Crystal; Symmetry; Case; Functional; Remark; Result; experiment
(100)-oriented rock-salt NaBr surface; Fm-3m, cubic; terminated by NaBr over NaBr, from the bulk band edges; HSE06; -; E_vac − E_CBM 1.5 eV; NaBr (Fm-3m): electron affinity 0.4 eV (experimental parameter quoted from the review by Poole et al.)
(10-110)-oriented rhombohedral TaHf4C5 surface; R-3m, rhombohedral; terminated by TaHf4C5 over TaHf4C5; r2SCAN; -; direction-averaged surface stress (tensile positive) 3.3 N/m; -
Sc2TeSe2; Immm; interstitial Se; r²SCAN+rVV10 with HSE06 band edges; further charges may be stable; "ZPL energy for hole capture by the -1 charge state 1.16 eV; relaxation energy for hole capture in charge state -1 0.56 eV; ⟨ħω⟩ (h⁺ capture, initial q = -1) 20 meV; lower limit of the Huang-Rhys parameter for hole capture at q = -1 28.7; classical barrier for nonradiative hole capture in charge state -1 0.16 eV; luminescence band maximum for radiative capture of a hole by the defect with charge -1 0.60 eV"; -
monoclinic Rh2BaSi9; C2/c, monoclinic; Ga_Si center, site 8f at 0.0 0.34 0.52, in the growth that favours it most; r²SCAN with HSE06 band edges; -; "energy of formation for net charge 0 with the electron chemical potential at the VBM 0.79 eV; energy of formation for net charge -1 with the electron chemical potential at the VBM 0.79 eV"; -
β-Ga2O3; C2/m, monoclinic; Na_i center; HSE06; -; "ε(+/0) − E_v 4.18 eV; E_c − ε(+/0) 0.03 eV"; -
(010)-oriented orthorhombic Pt2K3O4 surface; Cmcm, orthorhombic; terminated by K over 2 K; r2SCAN; -; surface relaxation Δz of the outer K atoms (relative to the slab center, outward positive) -0.12 Å; -
thortveitite-type Sc2Si2O7; -; Zr_Sc center; r²SCAN with HSE06 band edges; -; "number of singly occupied orbitals in the +1 charge state 0.00; number of singly occupied orbitals in the 0 charge state 1"; -
(010)-oriented orthorhombic Co3YP2 surface; Pmmn, orthorhombic; terminated by Co3YP2 over Co and, on the other side, terminated by Co over P; r2SCAN; -; "mean E_surf 1.91 J m-2; isotropic part of the mean tensile surface stress 0.9 N/m"; -
(101)-oriented tetragonal SnGe2Si surface; I-42d, tetragonal; terminated by Sn over Ge, from the bulk band edges; r2SCAN; -; ionization potential 4.3 eV; -
wurtzite GaN; P63mc; O on N's site next to interstitial N; HSE06; the host may rearrange around O_N–N_i(+1); net spin magnetic moment m_s at defect charge +1 1 μB; -
(100)-oriented tetragonal NbEuNaKO5 surface; P4/nmm, tetragonal; terminated by 2 O over KNaEuNbO; r2SCAN; -; Eu magnetic moment (topmost sites, within atomic spheres) 5.95 μB; -
CuNbO3F; P-1; (010) surface, ending in O over Cu, from the bulk band edges; HSE06; -; E_vac − E_CBM 4.4 eV; -
(111)-oriented C15 Rh2Gd surface; -; terminated by a half layer of Rh over Gd; r2SCAN; -; E_vac − E_F 3.0 eV; -
Ca6Au5Ge; Cmmm; neutral Au vacancy, site 2b at 0.5 0 0, Au-rich; r2SCAN; -; formation energy 1.3 eV; -
monoclinic ZnTiB2O6; P21/c, monoclinic; V_B center; r²SCAN with HSE06 band edges; -; "ε(3+/2+) − E_v 0.27 eV; E_c − ε(3+/2+) 4.11 eV; ε(2+/+) − E_v 1.35 eV; E_c − ε(2+/+) 3.03 eV; ε(+/0) − E_v 1.56 eV; E_c − ε(+/0) 2.82 eV"; -
monoclinic NbLaCa2O6; Pc, monoclinic; Mg_La center, in the growth that favours it most; r²SCAN with HSE06 band edges; -; formation energy with the Fermi level at midgap 0.70 eV; -
Ba7SrTi8O24; I4mm; (100) surface, ending in Ba7SrO8 over Ti8O16, from the bulk band edges; HSE06; -; E_vac − E_CBM 0.4 eV; -
(001)-oriented monoclinic Ba3NF3 surface; P21/m, monoclinic; terminated by F over Ba, from the bulk band edges; HSE06; -; ionization potential 2.3 eV; -
(11-1)-oriented monoclinic WTaO5 surface; C2/c, monoclinic; terminated by a half layer of W over O; r²SCAN+U; -; E_surf 0.9 J m-2; -
cubic Ba4Sb6O19; I23, cubic; Si_Sb center; r²SCAN with HSE06 band edges; further charges may be stable; "ε(0/-) − E_v 1.37 eV; E_c − ε(0/-) 1.40 eV"; -
(11-1)-oriented monoclinic W2AgYO8 surface; C2/m, monoclinic; terminated by Ag over a half layer of O, a half layer of O and O; r2SCAN; -; calculated energy gap at the surface 3.22 eV; -
(110)-oriented tetragonal GaPt3 surface; I4/mcm, tetragonal; terminated by Pt over 2 Pt; r2SCAN; -; E_vac − E_F 5.4 eV; -
Cu3Ta7O19; P63/m; (10-11) surface, ending in 3 O over TaO2 and, on the other side, ending in O over 2 O; r2SCAN; -; "mean E_surf 1.33 J m-2; isotropic part of the mean tensile surface stress 0.9 N/m"; -
rhombohedral ErHCl; R-3m, rhombohedral; -; r²SCAN+rVV10; 4f levels left out; "exfoliation energy normalised by in-plane area 14.8 meV/Å²; E_exf per atom 29 meV per atom; monolayer DOS at E_F 0.16 per eV per atom; valence–conduction band overlap in the monolayer 0.56 eV; work function of the layer 3.22 eV"; -